With HSEsol, we obtain for titanium dioxide (anatase) a computed band gap E_g of 3.53 eV. Experimentally, TiO2 (I41/amd) has a band gap of 3.2 eV (anatase).
Calculations on ScIn2GaN4 (R-3m) with r2SCANh yield a computed band gap E_g of 2.40 eV.
Calculations on a sheet of GeBiSbTe4 with DFT-LDA yield a computed band gap E_g of 0.32 eV.
With DFT (r2SCAN), we obtain for CsSnClI2 (P4/mmm) a computed band gap E_g of 0.47 eV.
Calculations on Zr2GeSiO8 (Pm) with GW (G0W0@PBEsol) yield a computed band gap E_g of 4.28 eV.
With DFT (r2SCAN), we obtain for a sheet of WSSe (two layers, turned 180°, Se over S) a computed band gap E_g of 1.26 eV.
With HSE06@PBE, we obtain for CsLuSe2 (R-3m) a computed band gap E_g of 2.67 eV.
With GW (G0W0@PBE), we obtain for SnGeSeTe (Pmc21) a computed band gap E_g of 0.74 eV.
With DFT (PBEsol), we obtain for TaMoAs2 (P21/m) a computed band gap E_g of 0.00 eV.
Calculations on SiGeO4 (F-43m) with HSE06@PBE yield a computed band gap E_g of 6.23 eV.
With DFT-LDA, we obtain for CaBrCl (calcium bromide chloride) (F-43m) (1 + 1 superlattice) a computed band gap E_g of 4.07 eV.
With DFT (r2SCAN), we obtain for Sn2Pb2S2SeTe (Pm) (2 + 2 superlattice) (remark: doubtful: the cells may differ in a second way, such as a distortion that only some of them made, so their differences needn't come from the stated change) a computed band gap E_g of 0.33 eV.
Calculations on a sheet of WSeTe (two layers, turned 180°, Se over Te) with HSE03 yield a computed band gap E_g of 1.02 eV.
Calculations on CuAu-ordered Ga2SbAs (P-4m2) (1 + 1 superlattice) with PW91 yield a computed band gap E_g of 0.00 eV. Measurements on GaAs0.5Sb0.5 (alloy, F-43m) find a band gap of 0.81 eV.
With DFT (PBEsol), we obtain for Al3Ga3P2As2Sb2 (Pm) (1 + 1 superlattice) a computed band gap E_g of 0.00 eV.
Calculations on CsKSn2P2 (P3m1) (1 + 1 superlattice) with hybrid DFT (HSE06) yield a computed band gap E_g of 1.16 eV.